monoclinic Al1 In1 N2 (space group Cm) (-0.8% equibiaxial strain in (001)) was studied in GGA-PBEsol, where its maximum first-shell bond length around aluminum equals 1.986 Å and its relative change in the (001) interplanar spacing equals 0.669 %. Within HSE, hexagonal Mo1 S1 Se1 (space group P-6m2) (+6.75% shear, axes [1-100] and [0001]) is found to have a calculated E_gap of 1.06 eV. Experimentally, Mo1 S1 Se1 (P3m1) has an optical gap of 1.78 eV (film, 1 layer, 0 K, photoluminescence of the neutral exciton). Within LDA, Ge2SSe3 (space group P-3m1) is found to have a D(E) averaged from about 0.4 eV below to about 0.4 eV above EF of 0.291 states/eV per atom. YVO3 (space group Imma) (-1% uniaxial strain along [010]) was studied in GGA-PBEsol, where its magnetic moment equals 0.40 Bohr magnetons per atom.